{"compound": "H4NF", "space_group": "P63mc", "system": "at 6 GPa", "method": "GGA-PBEsol", "remark": "without LO-TO splitting", "top zone-centre optical mode [cm⁻¹]": 3150, "experimental value": "H4NF (P63mc) at ambient pressure: highest zone-centre phonon 2876 cm⁻¹ (powder, Raman spectroscopy)"}